Relaxed structures from a DFT study of interstitial Si in BN (P63/mmc)

They can include metastable forms and reference structures, such as a clean host or a free molecule. Learned potentials proposed many of the starting structures, and made any amorphous part.

A periodic cell (B48N48Si, charge +2), relaxed in r2SCAN+rVV10 with forces of up to 0.37 eV/Å left:
97
Lattice="3.7508 -6.4965 6.5286 -7.5016 0 6.5286 -5.001 -8.662 0" pbc="T T T"
B -1.241 -5.033 1.705
N -1.251 -3.593 1.699
B -2.495 -2.874 1.744
B 0.002 -2.881 1.692
N -3.753 -3.597 1.792
N -2.497 -1.424 1.777
N 0.002 -1.431 1.841
B -3.743 -9.398 1.886
B -2.471 -7.193 1.903
N -2.497 -5.758 1.86
B -3.724 -5.017 1.933
B -1.253 -0.738 1.911
N -6.223 -7.91 2.061
N -3.78 -7.909 2.058
N -5 -5.79 2.078
B -5.002 -7.208 2.777
N -5.001 -7.226 4.424
N -2.495 -11.567 4.739
N 1.256 -5.063 4.726
B -3.749 -12.284 4.777
B -6.291 -7.969 4.795
B -3.711 -7.972 4.792
B -5 -5.74 4.804
N -4.997 -11.559 4.893
B -7.513 -10.116 4.949
B -5 -10.125 4.891
B -2.488 -10.128 4.853
N -8.757 -9.39 4.909
N -6.25 -9.388 4.898
N -3.749 -9.394 4.866
N -1.249 -9.398 4.889
B -8.77 -7.953 4.862
B -1.236 -7.957 4.914
N -7.505 -7.228 4.87
N -2.5 -7.23 4.888
N 0.004 -7.228 4.887
B -7.513 -5.778 4.886
B -2.489 -5.781 4.914
B 0.008 -5.786 4.852
N -6.25 -5.063 4.889
N -3.751 -5.063 4.904
N -1.246 -5.063 4.921
B -6.255 -3.606 4.923
B -1.249 -3.618 4.934
N -5.004 -2.891 4.937
B -5.01 -1.446 4.872
B -3.754 -3.606 4.959
N -2.5 -2.894 4.971
Si -1.252 -13.684 7.213
B -5.002 -7.2 8.047
N -5.005 -5.758 8
N -2.494 -5.757 8.03
B -3.751 -5.035 8.023
N -3.754 -3.587 8.038
N -6.25 -12.253 8.12
B -7.504 -11.531 8.085
N -7.507 -10.085 8.115
N -5.001 -10.089 8.143
B -6.254 -9.364 8.109
N -6.256 -7.922 8.073
N -3.75 -7.927 8.062
B -7.501 -7.198 8.145
B -2.5 -7.2 8.081
N -7.507 -5.757 8.129
B -6.253 -5.036 8.07
B -1.251 -5.033 8.122
N -6.255 -3.59 8.115
B -5.003 -2.873 8.116
B -5.013 -11.526 8.204
N -10.009 -10.083 8.231
B -8.75 -9.368 8.198
B -3.754 -9.366 8.157
N -1.246 -7.925 8.162
B -0.002 -7.202 8.236
N 0.01 -5.755 8.243
N -2.498 -10.096 8.274
B -1.25 -9.363 8.254
N -8.761 -7.921 8.252
B -3.779 -13.686 8.425
N -3.755 -12.252 8.371
B -2.526 -11.513 8.443
N -3.753 -5.064 10.883
B -7.51 -14.446 11.104
B -8.75 -12.288 11.101
B -5 -5.785 11.091
N -6.262 -13.726 11.275
B -6.256 -12.282 11.31
N -7.506 -11.564 11.264
B -3.754 -7.948 11.306
N -5 -7.223 11.252
N -2.504 -7.221 11.268
N -5.006 -11.562 11.416
B -7.498 -10.12 11.377
B -5.002 -10.113 11.423
N -6.251 -9.395 11.42
N -3.752 -9.389 11.424
B -6.247 -7.951 11.372

A periodic cell (B48N48Si, charge +4), relaxed in r2SCAN+rVV10 with forces of up to 0.39 eV/Å left:
97
Lattice="3.7508 -6.4965 6.5286 -7.5016 0 6.5286 -5.001 -8.662 0" pbc="T T T"
B -3.741 -9.426 1.723
N -6.217 -7.902 1.731
N -3.786 -7.901 1.727
B -2.44 -7.178 1.716
N -5.002 -5.804 1.743
N -2.491 -5.753 1.702
B -3.7 -5.001 1.733
B -1.224 -5.028 1.654
N -3.751 -3.593 1.689
N -1.247 -3.592 1.656
B -2.49 -2.876 1.674
B 0.008 -2.896 1.661
N -2.499 -1.427 1.688
N 0.001 -1.436 1.704
B -1.255 -0.764 1.729
B -5.001 -7.201 2.623
N -5.003 -7.225 4.168
B -6.297 -7.98 4.618
B -3.705 -7.975 4.614
B -5.002 -5.728 4.626
N -6.248 -9.39 4.746
N -3.752 -9.388 4.742
N -7.495 -7.229 4.741
N -2.508 -7.229 4.738
N -6.25 -5.065 4.747
B -5.002 -10.123 4.795
B -7.507 -5.78 4.791
B -2.497 -5.78 4.789
N -3.756 -5.067 4.752
B -3.766 -12.273 4.944
N -5.002 -11.556 4.888
B -7.506 -10.123 4.863
B -2.495 -10.101 4.866
N -8.75 -9.394 4.891
N -1.252 -9.391 4.877
B -8.741 -7.963 4.872
B -1.247 -7.95 4.851
N -0.003 -7.229 4.903
B -0.019 -5.792 4.909
N -1.256 -5.065 4.872
B -6.249 -3.612 4.87
B -3.75 -3.613 4.865
B -1.256 -3.621 4.889
N -4.999 -2.9 4.889
N -2.5 -2.897 4.891
B -4.989 -1.465 4.922
N -2.504 -11.554 4.967
N 1.245 -5.061 4.985
Si -1.254 -13.704 7.163
N -7.506 -10.086 8.149
N -5.006 -10.085 8.148
B -6.256 -9.362 8.137
N -6.253 -7.922 8.12
N -3.751 -7.922 8.136
B -7.487 -7.195 8.148
B -5.002 -7.201 8.133
N -7.497 -5.756 8.148
N -4.998 -5.759 8.141
B -6.242 -5.041 8.147
B -3.752 -5.036 8.146
B -3.811 -13.673 8.25
N -6.259 -12.253 8.166
N -3.763 -12.249 8.228
B -7.508 -11.529 8.155
B -5.03 -11.516 8.176
N -10.003 -10.089 8.204
N -2.501 -10.088 8.201
B -8.743 -9.371 8.177
B -3.765 -9.357 8.16
B -1.252 -9.358 8.199
N -8.751 -7.922 8.183
N -1.249 -7.924 8.175
B -2.505 -7.2 8.154
B -0.009 -7.206 8.197
N -2.502 -5.759 8.161
N -0.003 -5.759 8.203
B -1.266 -5.029 8.171
N -6.248 -3.597 8.171
N -3.752 -3.593 8.169
B -4.998 -2.884 8.175
B -2.552 -11.495 8.255
N -4.999 -11.56 11.41
B -7.499 -10.1 11.434
B -5.002 -10.112 11.43
N -6.252 -9.394 11.435
B -6.265 -7.959 11.448
N -6.245 -13.725 11.494
B -6.237 -12.275 11.461
N -7.499 -11.558 11.495
N -3.749 -9.394 11.45
B -3.751 -7.965 11.492
N -5.001 -7.228 11.515
N -2.499 -7.228 11.519
B -7.433 -14.485 11.561
B -8.752 -12.2 11.55
B -5.071 -5.823 11.562
N -8.752 -13.718 11.943

A periodic cell (B48N48Si, charge -2), relaxed in r2SCAN+rVV10 with forces of up to 0.34 eV/Å left:
97
Lattice="3.7508 -6.4965 6.5286 -7.5016 0 6.5286 -5.001 -8.662 0" pbc="T T T"
N -3.734 -7.957 1.172
N -2.509 -5.786 1.449
B -3.765 -5.046 1.373
N -0.002 -1.452 1.39
B -1.257 -0.71 1.359
B -5.005 -7.176 1.467
N -3.747 -3.606 1.525
B -2.5 -2.888 1.538
B -0.003 -2.884 1.534
N -2.5 -1.447 1.502
B -1.263 -5.066 1.563
N -1.252 -3.618 1.555
Si -4.941 -7.609 3.487
N -2.504 -11.529 4.93
B -6.224 -7.954 4.943
B -8.746 -7.909 4.926
N 0.008 -7.192 4.94
B 0.001 -5.749 4.938
N 1.248 -5.027 4.855
B -6.256 -3.59 4.931
N -5.004 -2.863 4.946
B -4.991 -1.418 4.887
B -3.753 -12.247 4.961
N -8.748 -9.363 4.953
N -1.258 -9.358 4.992
B -3.742 -7.939 5.014
N -7.523 -7.193 5.003
B -7.51 -5.765 4.966
N -6.266 -5.018 5.027
N -1.243 -5.028 5.028
B -3.75 -3.593 5.039
N -4.999 -11.543 5.111
B -7.486 -10.086 5.134
B -2.522 -10.088 5.109
B -1.253 -7.904 5.06
B -2.49 -5.76 5.134
N -3.742 -5.022 5.131
B -1.25 -3.588 5.069
N -2.504 -2.874 5.083
N -2.461 -7.182 5.224
B -5.006 -5.749 5.17
B -4.999 -10.101 5.299
N -6.266 -9.408 5.351
N -3.738 -9.411 5.384
N -5.014 -7.159 5.452
N -2.525 -14.445 7.71
N -1.254 -12.212 7.698
B -3.745 -13.729 7.947
B -11.247 -9.38 7.895
B -10.009 -7.238 7.919
B -2.485 -11.541 7.966
N -3.739 -12.281 8.06
N -10.003 -10.116 8.065
B -8.755 -9.393 8.139
B -1.248 -9.387 8.139
N -8.755 -7.95 8.086
B 0.002 -7.225 8.108
N -0.002 -5.782 8.086
N -6.247 -12.282 8.228
B -7.5 -11.558 8.243
B -4.986 -11.563 8.197
N -2.496 -10.107 8.16
B -6.25 -9.395 8.244
B -3.747 -9.39 8.216
N -1.247 -7.945 8.197
B -7.505 -7.232 8.171
B -5.005 -7.228 8.245
B -2.502 -7.228 8.225
N -7.51 -5.785 8.172
N -2.502 -5.782 8.245
B -6.259 -5.059 8.203
B -1.248 -5.064 8.193
N -6.256 -3.614 8.151
N -3.753 -3.617 8.235
B -5.004 -2.892 8.159
N -7.506 -10.116 8.251
N -4.998 -10.12 8.265
N -6.256 -7.951 8.262
N -3.752 -7.947 8.271
N -5.008 -5.78 8.262
B -3.755 -5.062 8.251
B -7.503 -14.409 11.342
N -8.755 -13.689 11.31
N -7.507 -11.519 11.349
B -3.748 -7.914 11.342
N -5 -7.192 11.33
N -2.498 -7.195 11.332
N -6.256 -13.687 11.355
B -8.759 -12.245 11.381
B -6.257 -12.244 11.362
N -5.008 -11.52 11.405
B -7.518 -10.074 11.409
B -5.007 -10.08 11.385
N -6.258 -9.355 11.384
N -3.756 -9.356 11.384
B -6.251 -7.91 11.388
B -5.002 -5.746 11.351

A periodic cell (B48N48Si, charge +3, net moment 1 μB), relaxed in r2SCAN+rVV10 with forces of up to 0.40 eV/Å left:
97
Lattice="3.7508 -6.4965 6.5286 -7.5016 0 6.5286 -5.001 -8.662 0" pbc="T T T"
B -1.232 -5.03 1.681
N -3.752 -3.596 1.749
N -1.25 -3.593 1.679
B -2.493 -2.876 1.713
B 0.005 -2.89 1.674
N -2.498 -1.426 1.736
B -3.745 -9.412 1.798
B -2.457 -7.185 1.81
N -2.494 -5.755 1.784
B -3.713 -5.011 1.839
N 0 -1.435 1.766
B -1.254 -0.75 1.816
N -6.216 -7.903 1.895
N -3.788 -7.903 1.889
N -5.002 -5.799 1.917
B -5.001 -7.209 2.696
N -5 -7.224 4.287
B -6.29 -7.974 4.706
B -3.71 -7.971 4.702
B -5 -5.733 4.714
B -3.757 -12.279 4.838
N -2.501 -11.558 4.829
B -5 -10.123 4.842
N -6.248 -9.388 4.826
N -3.752 -9.387 4.802
N -7.494 -7.228 4.807
N -2.507 -7.228 4.819
B -7.509 -5.779 4.839
N -6.248 -5.065 4.818
N -3.753 -5.064 4.837
N 1.246 -5.062 4.832
N -5.002 -11.556 4.887
B -7.508 -10.119 4.919
B -2.493 -10.112 4.861
N -8.752 -9.393 4.914
N -1.252 -9.393 4.896
B -8.751 -7.958 4.872
B -1.245 -7.953 4.896
N -0.002 -7.229 4.909
B -2.494 -5.78 4.861
B -0.008 -5.79 4.885
N -1.253 -5.063 4.908
B -6.252 -3.61 4.903
B -3.752 -3.609 4.927
B -1.253 -3.619 4.92
N -5.001 -2.897 4.927
N -2.5 -2.895 4.947
B -4.999 -1.457 4.906
Si -1.252 -13.684 7.184
B -7.507 -11.529 8.129
N -7.506 -10.085 8.133
N -5.004 -10.086 8.147
B -6.255 -9.363 8.124
N -6.254 -7.921 8.098
N -3.749 -7.925 8.108
B -7.494 -7.197 8.148
B -5.001 -7.202 8.099
B -2.502 -7.201 8.134
N -7.501 -5.758 8.143
N -5.001 -5.759 8.088
N -2.499 -5.758 8.123
B -6.248 -5.038 8.115
B -3.752 -5.037 8.1
N -6.251 -3.594 8.143
N -3.753 -3.592 8.121
B -5.001 -2.879 8.149
N -6.255 -12.252 8.153
B -5.021 -11.52 8.193
N -10.007 -10.086 8.215
N -2.5 -10.092 8.246
B -8.747 -9.369 8.187
B -3.759 -9.362 8.164
B -1.251 -9.361 8.236
N -8.757 -7.922 8.217
N -1.247 -7.925 8.183
B -0.005 -7.203 8.227
N 0.004 -5.757 8.236
B -1.258 -5.03 8.162
B -3.794 -13.678 8.344
N -3.759 -12.249 8.304
B -2.538 -11.504 8.357
B -7.473 -14.466 11.284
N -8.753 -13.727 11.251
B -8.75 -12.248 11.275
B -5.034 -5.803 11.276
N -6.248 -13.727 11.368
B -6.246 -12.279 11.372
N -7.501 -11.559 11.368
N -5 -11.561 11.413
B -7.499 -10.109 11.418
B -5.003 -10.113 11.434
N -6.252 -9.395 11.446
N -3.751 -9.394 11.438
B -6.258 -7.956 11.421
B -3.753 -7.958 11.384
N -5.003 -7.229 11.366
N -2.501 -7.229 11.376

A periodic cell (B48N48Si, charge -1, net moment 1 μB), relaxed in r2SCAN+rVV10 with forces of up to 0.43 eV/Å left:
97
Lattice="3.7508 -6.4965 6.5286 -7.5016 0 6.5286 -5.001 -8.662 0" pbc="T T T"
B -3.756 -5.036 1.647
N -3.762 -3.592 1.565
B -2.509 -2.875 1.635
N -2.517 -1.432 1.609
B -3.754 -9.376 1.738
N -6.262 -7.93 1.69
N -3.757 -7.927 1.746
B -5.008 -7.205 1.705
B -2.503 -7.208 1.713
N -5.007 -5.758 1.653
N -2.505 -5.761 1.697
B -1.251 -5.043 1.692
N -1.258 -3.599 1.71
B -0.002 -2.879 1.727
B -1.262 -0.714 1.693
N -0.01 -1.436 1.759
N -2.501 -7.238 4.726
N -5.002 -11.565 4.833
B -5 -10.121 4.83
B -2.498 -10.123 4.804
N -3.748 -9.401 4.77
N -1.244 -9.404 4.799
B -3.755 -7.957 4.759
B -1.249 -7.959 4.772
N -5.004 -7.234 4.792
N -0.003 -7.233 4.826
B -2.504 -5.793 4.774
B -0.006 -5.789 4.83
N -3.751 -5.078 4.846
N -1.254 -5.066 4.778
B -1.26 -3.62 4.838
B -3.754 -12.285 4.869
N -2.503 -11.562 4.883
N -6.241 -9.399 4.909
B -6.251 -7.958 4.895
B -5.004 -5.792 4.87
N 1.239 -5.064 4.914
N -2.502 -2.905 4.932
B -7.5 -10.114 5.024
N -7.495 -7.236 4.996
B -7.503 -5.796 5.002
N -6.253 -5.079 4.997
B -3.761 -3.635 5.004
B -4.998 -1.469 5.009
B -8.738 -7.969 5.135
B 2.479 -5.785 5.107
N -8.709 -9.394 5.206
N -9.992 -7.231 5.174
B -6.237 -3.64 5.16
N -4.985 -2.954 5.23
N -7.506 -2.927 5.232
N -6.265 -0.735 5.529
N -3.772 -7.939 7.61
N -1.243 -7.932 7.691
B -2.511 -7.197 7.663
N -2.502 -5.737 7.663
B -3.758 -9.368 7.844
N -2.505 -10.091 7.933
B -1.253 -9.368 7.906
B -4.999 -7.212 7.871
B -0.006 -7.21 7.938
B -3.746 -5.039 7.917
B -1.257 -5.038 7.892
N -6.252 -12.263 8.045
N -5.001 -10.093 8.008
N -6.247 -7.929 8.046
N -4.997 -5.768 7.974
N -0.007 -5.765 7.978
B -3.759 -13.706 8.118
N -3.754 -12.26 8.103
B -7.502 -11.541 8.117
B -5.003 -11.538 8.064
B -2.504 -11.531 8.089
B -6.252 -9.374 8.075
B -6.243 -5.047 8.142
N -3.747 -3.608 8.124
N -7.498 -10.098 8.178
B -8.753 -9.378 8.213
N -8.751 -7.931 8.226
B -7.498 -7.212 8.157
N -7.498 -5.767 8.184
N -6.25 -3.605 8.233
B -4.997 -2.881 8.203
N -10.002 -10.1 8.273
Si -2.404 -7.334 10.087
B -7.495 -10.128 11.425
B -8.759 -12.291 11.529
N -7.503 -11.569 11.502
N -6.249 -9.399 11.5
B -6.257 -7.95 11.518
B -6.249 -12.298 11.58
N -5.002 -11.569 11.555
B -4.995 -10.124 11.602
B -7.517 -14.447 11.735
N -8.78 -13.714 11.702
B -3.769 -7.953 11.744
N -5.04 -7.223 11.727

A periodic cell (B48N48Si, charge -1, net moment 1 μB), relaxed in r2SCAN+rVV10 with forces of up to 0.35 eV/Å left:
97
Lattice="3.7508 -6.4965 6.5286 -7.5016 0 6.5286 -5.001 -8.662 0" pbc="T T T"
N 0.034 -1.421 1.085
N -1.258 -3.648 1.194
B -2.477 -2.908 1.326
B -1.228 -0.712 1.361
N -6.232 -7.92 1.456
N -3.722 -7.927 1.452
B -4.977 -7.214 1.507
B -2.475 -7.218 1.535
N -2.481 -5.781 1.499
B -3.725 -5.054 1.54
N -3.731 -3.612 1.504
B 0.018 -2.923 1.512
N -4.975 -5.774 1.613
Si -5.046 -10.428 3.072
B -8.769 -7.942 4.947
N -0.023 -7.216 4.896
B -7.519 -5.78 4.895
N -6.266 -5.061 4.882
B -6.266 -3.613 4.855
N -5.012 -2.888 4.876
B -5.016 -1.444 4.883
N -8.77 -9.383 4.991
N -1.269 -9.383 5.026
B -1.27 -7.939 4.997
N -7.52 -7.221 4.999
B -5.02 -5.786 4.981
B -2.519 -5.774 5.015
B -0.021 -5.772 4.965
N -3.77 -5.054 4.975
N -1.269 -5.049 5.04
N 1.229 -5.048 4.981
B -3.762 -3.606 4.977
N -2.524 -11.546 5.106
N -5.019 -7.227 5.126
N -2.518 -7.215 5.067
N -2.518 -2.882 5.127
B -3.775 -12.273 5.156
B -7.523 -10.092 5.194
B -2.518 -10.095 5.205
B -6.28 -7.944 5.194
B -3.761 -7.943 5.222
B -1.269 -3.61 5.178
B -5.016 -10.074 5.299
N -5.021 -11.56 5.364
N -6.304 -9.362 5.442
N -3.734 -9.363 5.45
N -6.186 -3.646 7.833
B -11.219 -9.375 7.901
N 1.258 -7.947 7.859
B -8.734 -5.053 7.93
N -9.964 -10.115 7.974
B -6.211 -5.054 8.014
B -4.97 -2.909 7.976
B -3.719 -13.709 8.143
B -8.731 -9.391 8.147
B 0.032 -7.227 8.069
N -7.474 -5.776 8.062
N -3.714 -3.616 8.14
B -7.475 -11.55 8.245
B -2.47 -11.55 8.233
B -1.221 -9.389 8.167
N -8.726 -7.944 8.152
N -1.221 -7.945 8.173
B -7.478 -7.21 8.184
B -2.468 -7.221 8.245
N -4.965 -5.786 8.159
N -2.467 -5.777 8.238
N 0.033 -5.778 8.167
B -3.72 -5.057 8.182
B -1.215 -5.056 8.239
N -6.224 -12.274 8.292
N -3.723 -12.268 8.26
B -4.974 -11.547 8.305
N -7.479 -10.107 8.276
N -4.975 -10.105 8.346
N -2.47 -10.108 8.279
B -6.228 -9.382 8.308
B -3.722 -9.384 8.31
N -6.227 -7.937 8.288
N -3.719 -7.94 8.303
B -4.972 -7.221 8.26
N -3.766 -9.388 11.328
B -3.769 -7.944 11.34
N -5.022 -7.216 11.338
N -2.516 -7.218 11.337
B -7.523 -14.437 11.368
N -8.775 -13.71 11.394
N -6.27 -13.717 11.387
B -6.271 -12.273 11.383
N -5.019 -11.555 11.358
N -7.524 -11.549 11.42
B -7.524 -10.104 11.436
B -5.018 -10.108 11.36
N -6.274 -9.385 11.36
B -6.273 -7.94 11.372
B -5.025 -5.773 11.407
B -8.779 -12.265 11.472
